DFT results

Compound & Symmetry & System & Method & Remark & Result & lab value \\
\hline
CrAl$_3$ intermetallic & I4/mmm & - & LDA & not the ground state & average volume per atom 13.8 A^3/atom & - \\
Ta2W6NbCr & Amm2 & - & LDA & doubtful: it includes the strain energy of another functional's geometry & enthalpy of formation 0.00 eV per atom & - \\
tin cadmium selenide (SnCd$_3$Se$_4$) & I4/mmm & -3% biaxial (001) strain at constant perpendicular cell length & SOGGA11 & - & DOS near E$_F$ (about ±0.2 eV) 0.166 states/eV per atom; elastic strain energy 28.07 meV per atom; average in-plane stress (tensile positive) -6.311 GPa & - \\
potassium sodium zinc fluoride (K$_2$NaZnF$_6$) & I4/m & - & TM & doubtful & enthalpy of formation -2.50 eV per atom & - \\
Ag$_3$PO$_4$ (silver phosphate) & P-43m & - & optPBE-vdW & - & DOS near E$_F$ (about ±0.2 eV) 0.079 states/eV per atom & - \\
SnCa$_2$Sr$_4$GeSe$_8$ & C2/m & shear strain of +2.4% between the [001] and [010] directions & PBEsol & doubtful & average electron effective mass 0.28 m0 & - \\
SnGe$_2$Si$_{13}$ & P-42m & - & PBEsol & - & average volume per atom 21.1 A^3/atom & - \\
Hf2NiSi2 & C2/m & -2.4% biaxial strain in the (001) plane & HSE06 & - & average volume per atom 15.1 A^3/atom & - \\
Ni$_4$PtAl$_5$ intermetallic & P4/mmm & - & PET-OMat-S (machine-learned potential) & - & bulk modulus K 163 GPa & - \\
B$_{13}$P$_2$ & R-3m & - & PBEsol & - & DOS near E$_F$ (about ±0.4 eV) 0.205 states/eV per atom & - \\
AuCu3-type Al$_3$Pu & - & - & OFR2 & - & calculated energy gap 0.00 eV & - \\
WSe$_2$ (tungsten diselenide) & P-6m2 & - & rev-vdW-DF2 & - & average volume per atom 22.5 A^3/atom & WSe2 (P63/mmc): volume 20.15 Å³/atom (diffraction) \\